First-principles data

## MgMnTe2 (P-4m2)
PET-OMat-S+D3(BJ) (machine-learned potential) results
remark: not the ground state
average volume per atom: 31.7 Å^3/atom

## Al2SiS (I-42d)
PET-OMat-S (machine-learned potential) results
average volume per atom: 22.0 Å^3/atom

## CrFeCo2 (I-4m2)
MACE-MPA-0 (machine-learned potential) results
average volume per atom: 10.9 Å^3/atom

## CsK3NiO4 (Cm)
DFT-r2SCAN results
average volume per atom: 19.3 Å^3/atom

## Pt9Ag5Au (Cm)
DFT-PBEsol results
average volume per atom: 15.5 Å^3/atom

## PdNi2P (Cmcm)
DFT-r2SCAN results
average volume per atom: 11.8 Å^3/atom

## Ga2Al3As3Sb2 (Imm2)
PET-OMat-S (machine-learned potential) results
average volume per atom: 26.2 Å^3/atom

## Ti6CoS2 (P-62m)
MACE-MPA-0 (machine-learned potential) results
average volume per atom: 14.4 Å^3/atom

## Ta2Al (I4/mcm)
r2SCAN+SOC results
average volume per atom: 17.1 Å^3/atom

## Cd2Zn4S2TeSe3 (C2)
DFT-HSE06 results
average volume per atom: 22.2 Å^3/atom

## ullmannite-type IrSbS
DFT-PBEsol results
average volume per atom: 18.2 Å^3/atom
lab value: IrSbS (Pca21): volume = 18.23 Å³/atom (diffraction)

## MoWPt6Cu4 (I4/mmm)
DFT-PBEsol results
average volume per atom: 13.8 Å^3/atom

## Hf2NiP (P21/m)
MACE-MPA-0 (machine-learned potential) results
average volume per atom: 16.1 Å^3/atom

## AgAsSe (Pnma)
DFT-PBEsol results
average volume per atom: 24.9 Å^3/atom

## MoCo2Ni (Fmmm)
EAM (force field) results
remark: doubtful: it relaxed to a cell whose proportions differ from the given one's by over 8%
average volume per atom: 12.2 Å^3/atom

## Ba4Ir3RhSb4F4 (I-42m)
PET-MAD-S 1.6 (machine-learned potential) results
average volume per atom: 22.7 Å^3/atom

## AcScTeO6 (P312)
DFT-PBEsol results
average volume per atom: 14.6 Å^3/atom

## TiRhPtZn (I-4m2)
PET-OMat-S (machine-learned potential) results
average volume per atom: 14.6 Å^3/atom

## ZrCrMo5P4 (Amm2)
DFT-PBEsol results
average volume per atom: 14.3 Å^3/atom

## Hf3TiPd2 (P4mm)
DFT-r2SCAN results
average volume per atom: 18.5 Å^3/atom

## Hf3ZrC4 (P4/mmm)
SevenNet-l3i5 (machine-learned potential) results
average volume per atom: 12.7 Å^3/atom

## CaMg5Cu2 (Immm)
PET-MAD-S 1.6 (machine-learned potential) results
average volume per atom: 21.7 Å^3/atom

## BeS (P42/mnm)
DFT-PBEsol results
average volume per atom: 14.9 Å^3/atom

## Hf3TiSe8 (P2/m)
optB88-vdW results
average volume per atom: 25.0 Å^3/atom

## Pb4SnSe2Te3 (Cm)
PET-OMAD-S (machine-learned potential) results
average volume per atom: 30.9 Å^3/atom

## InGaAl4Se6 (Cm)
r2SCAN+D3(BJ) results
average volume per atom: 25.9 Å^3/atom

## Ti5Mn4Cu (P4/mmm)
DFT-r2SCAN results
remark: doubtful
average volume per atom: 13.8 Å^3/atom

## NiPdSn8 (C222)
PET-OMat-S (machine-learned potential) results
average volume per atom: 24.2 Å^3/atom

## SiSn (P63mc)
DFT-PBEsol results
average volume per atom: 26.9 Å^3/atom

## BaIrO5 (P-1)
r2SCAN+D3(BJ) results
average volume per atom: 13.6 Å^3/atom

## Fe6CoNi (P4/mmm)
DFT (LDA) results
average volume per atom: 10.6 Å^3/atom

## Pu2Ni2Sn (P4/mbm)
MACE-MPA-0 (machine-learned potential) results
remark: not the ground state
average volume per atom: 20.1 Å^3/atom